SOGGA run on AgAlS2 in P3m1 finished: volume = 17.6 Å³ per atom [lab value: volume = 18.14 Å³/atom (diffraction)]
DFT-r2SCAN run on Ga5N4P in R3m finished: volume = 12.9 Å³ per atom
rMS-RPBEl run on RuIn3 in P42/mnm (remark: doubtful: the cell isn't fully relaxed) finished: volume = 22.5 Å³ per atom
LAK run on Ti4CuZn in P4/mmm finished: volume = 16.3 Å³ per atom
DFT-r2SCAN run on K3Ag2AuCl6 in C2/m finished: volume = 36.9 Å³ per atom
HSE06+D3(BJ) run on Hf3TaS6Te2 in #12 finished: volume = 22.2 Å³ per atom
DFT (LDA) run on Sn3Sb2Se6 in #162 finished: volume = 27.3 Å³ per atom
DFT (LDA) run on Ba3MgO in Pm-3m, -2% biaxial strain in the (001) plane finished: volume = 31.3 Å³ per atom
DFT-HSE06 run on Si7C in Pmm2 finished: volume = 17.2 Å³ per atom
DFT-PBEsol run on TiAu2 in #139 finished: volume = 16.4 Å³ per atom [lab value: volume = 16.74 Å³/atom (diffraction)]
vdW-DF-cx run on AuCaBi in #216 finished: volume = 27.4 Å³ per atom [lab value: volume = 26.80 Å³/atom (diffraction)]
DFT-PBEsol run on Th2NBiO in #156 finished: volume = 21.5 Å³ per atom
DFT-PBEsol run on Cd2SeTe in #156 finished: volume = 31.1 Å³ per atom
LAK run on zinc-blende CdSe in F-43m finished: volume = 30.4 Å³ per atom [lab value: CdSe (P63mc): volume = 28.05 Å³/atom (diffraction)]
PET-OMat-S (machine-learned potential) run on Ge3As4 in #215 finished: volume = 24.2 Å³ per atom
DFT-r2SCAN run on Ba2CuZnGa2 in #187 finished: volume = 27.7 Å³ per atom
vdW-DF-cx run on HfZr3Ag2 in #99 finished: volume = 20.5 Å³ per atom
DFT-r2SCAN run on Cd3SSe2 in #12 finished: volume = 22.1 Å³ per atom
DFT-r2SCAN run on MgZr2Al in #123 finished: volume = 20.4 Å³ per atom
DFT-r2SCAN run on In4GaAlN6 in #156 finished: volume = 14.0 Å³ per atom
WC run on Ta2Mn3Si in #166 finished: volume = 13.1 Å³ per atom
rVV10 run on Ti2ZnCl4 in #12, at a pressure of 2 GPa finished: volume = 22.0 Å³ per atom
mBEEF run on Si6GeC5 in P31m finished: volume = 11.6 Å³ per atom
SCAN+rVV10 run on RbZnSbI6 in #149 finished: volume = 43.6 Å³ per atom